GGA-PBE gives Mn6Zn2CN (P4/mmm) a volume of 11.1 Å³/atom.

Experiment gives Cs2PdC2 (P-3m1) a volume of 29.02 Å³/atom (diffraction). GGA-PBE predicts that Cs$_{2}$PdC$_{2}$ (P$\bar{3}$m1) has a volume of 30.4 Å³/atom.